Calculations on Ba3MgNb2O9 (No. 164) (under uniaxial strain of -3.6% in the [0001] direction) with r²SCAN+rVV10 yield a calculated direct band gap of 3.243 eV. Calculations on ordered Mg0.5Zn0.5O (No. 156) with PBE yield a calculated direct band gap of 1.565 eV. Experiment gives Mg0.5Zn0.5O (alloy, P63mc) a band gap of 4.5 eV (film). With PBEsol, we obtain for an ultrathin sheet of ordered W0.5Mo0.5O2 a harmonic average of the effective mass of holes over crystal directions of 0.751 m0. With r2SCAN, we obtain for ordered CaI0.25Br1.75 (No. 8) a formation energy from the elements of -2.37 eV atom⁻¹. Calculations on ordered Cd0.75Zn0.25O (No. 2) (C2/m site ordering) with PBE yield a cell volume per atom of 12.7 Å³ per atom. Calculations on LiNbS2 (No. 164) with PBEsol yield a density of 4.330 g cm⁻³, an average nearest-neighbor distance of 2.464 Å, a unit-cell parameter a of 3.290 Å and a lattice constant c of 26.83 Å. Calculations on HfO8Ti2Zr (No. 6) with PBEsol yield a harmonic average of the effective mass of holes over crystal directions of 4.149 m0. Calculations on CaHf2O6Pb (No. 123) with HSE06 yield a calculated VBM–CBM gap of 4.27 eV. With PET-OMAD-S (machine-learned potential), we obtain for hexagonal close-packed Li a cell volume per atom of 20.3 Å³ per atom. In the lab, it shows a volume of 21.34 Å³/atom (78 K, diffraction). Calculations on Pb2Si3CGe4 (R3m) (at 1.5 GPa) with PBEsol yield a ΔV/V0 of -2.263 %. With r2SCAN, we obtain for spinel CdCr2Se4 (remark: doubtful: it includes the strain energy of another functional's geometry) a formation energy from the elements of -0.83 eV atom⁻¹. With PBEsol, we obtain for WMo2C3 (P-6m2) (at 3 GPa) a calculated VBM–CBM gap of 0.00 eV. With PBE, we obtain for wurtzite CdS (P63mc) (at 4 GPa) (remark: doubtful) an average ε∞ of 6.043 and an orientationally averaged refractive index in the long-wavelength limit of 2.458. Measurements on CdS (P63mc) at ambient pressure find an electronic permittivity of 5.27 (298 K). Measurements on CdS (wurtzite, P63mc) at ambient pressure find a refractive index of 2.506 (at 589 nm, 293 K). With SevenNet-0 (machine-learned potential), we obtain for skutterudite IrSb3 (under uniaxial strain of -1.6% in the [111] direction) a cell volume per atom of 25.8 Å³ per atom. Measurements on unstrained IrSb3 (Im-3) find a volume of 24.73 Å³/atom (diffraction). Calculations on ordered Ge0.7Si0.3 (No. 160) (at 2 GPa) with PBEsol yield a harmonic average of the effective mass of holes over crystal directions of 0.087 m0. Calculations on AgF6FePt (No. 163) with r2SCAN yield a maximum site-projected spin moment of 4.170 Bohr magnetons. With PBE, we obtain for ordered Si0.5Sn0.5 (No. 186) (initial space group P63mc, form 1) a calculated direct band gap of 0.401 eV. Calculations on AgAlCuPt (No. 47) with r2SCAN yield a density of states within about 0.2 eV of the Fermi energy of 0.339 states/eV per atom and a mean magnitude of the group velocity on the Fermi surface of 7.813 10⁵ m/s. Calculations on a sheet of BiSbSeTe2 with SevenNet-0 (machine-learned potential) yield an in-plane ⟨Y2D⟩ of 30.55 N/m. Calculations on ordered Sn0.125Si0.875 (No. 156) (biaxially strained by -1% in the (0001) plane) with PET-MAD-S 1.6 (machine-learned potential) yield an E_strained − E_unstrained of 2.464 meV/atom and an average in-plane stress (tensile positive) of -1.829 GPa. With MACE-MPA-0 (machine-learned potential), we obtain for Sr2ZrRuO6 (I4/m) (-1% uniaxial strain along [001]) a cell volume per atom of 13.4 Å³ per atom. With PBEsol, we obtain for ILiO3 (No. 173) a unit-cell parameter a of 5.408 Å, a lattice constant c of 5.064 Å, a density of 4.709 g cm⁻³ and an average nearest-neighbor distance of 1.882 Å. In experiments on it, a = 5.48, c = 5.17 Å (E2_3) and the density is 4.5 g/cm³ (α, hexagonal, 293 K). With PBEsol, we obtain for F2H2InLi (No. 160) a unit-cell parameter a of 3.875 Å, a lattice constant c of 15.15 Å, a density of 4.090 g cm⁻³, an average nearest-neighbor distance of 1.915 Å, a shortest center-to-vertex distance in the In coordination polyhedron of 1.739 Å and a d_max from In to its first coordination shell of 1.739 Å. Calculations on AgAuBi2K4 (No. 12) (+1% biaxial strain in (100), no Poisson relaxation) with PBE+D3(BJ) yield a calculated direct band gap of 1.225 eV.